Calculated properties

compound, symmetry, system, theory, remark, result, experiment
Ca8Cu3Ag, P422, -, PET-MAD-S 1.6 (machine-learned potential), without LO-TO splitting, ω_max(Γ) 185 1/cm, -
Zr2N2O, "I4/mmm, No. 139", -, PBEsol, without LO-TO splitting, ω_max(Γ) 757 1/cm, -
CaMgZn2Al, "I-4m2, No. 119", +0.75% biaxial strain in the (001) plane, PET-OMat-S (machine-learned potential), -, strain-induced change in total energy 0.407 meV per atom; mean in-plane normal stress in the tension-positive convention 0.406 GPa, -
LuSc3O6, R3, -, PBEsol, -, V/N 11.9 Å3/atom, -
Pb2CuAuO4, "P4/mmm, No. 123", on the lattice of Ba2CuAuO4, HISS, -, density of states N(E) averaged over approximately E_F ± 0.2 eV 0.363 states/eV per atom, -
Ga4Al2N3As3, P-4m2, -, PBEsol, -, density of states N(E) averaged over approximately E_F ± 0.4 eV 0.156 states/eV per atom, -
NbRu, Cmmm, -, LDA, -, density of states N(E) averaged over approximately E_F ± 0.2 eV 1.020 states/eV per atom; mean magnitude of the group velocity on the Fermi surface 4.191 10⁵ m/s, -
TiV3Ru4, "P4/mmm, No. 123", -, AM05, doubtful: it includes the strain energy of another functional's geometry, ΔH_f -0.32 eV/atom, -
Nb4Mn, "I4/m, No. 87", "+3% biaxial strain in the (001) plane, other dimensions held", HSE06, -, calculated band-gap energy 0.00 eV, -
Nb3Mo2Ru, "P4/mmm, No. 123", on the lattice of V3Mo2Ru, MS0, -, density of states N(E) averaged over approximately E_F ± 0.2 eV 0.530 states/eV per atom, -
LaNaS2, "R3m, No. 160", -, r2SCAN, -, calculated band-gap energy 2.87 eV, -
Pb2Cd3S3Te2, "R3m, No. 160", -, PBEsol, without LO-TO splitting, ω_max(Γ) 259 1/cm, -
Na2In2S3Se, "C2, No. 5", -, r2SCANh, -, calculated minimum direct band gap 2.965 eV, "NaInS1.5Se0.5 (alloy, R-3m): band gap 2.89 eV (optical reflectance)"
CsNaCd2Sb2, "P-3m1, No. 164", -, r2SCAN, -, V/N 32.9 Å3/atom, -
SrAgSi, "I-4m2, No. 119", -, HSE12s, -, V/N 25.6 Å3/atom, -
InGa2Al2P3Sb2, "Cm, No. 8", -, r2SCAN, -, calculated band-gap energy 0.40 eV, -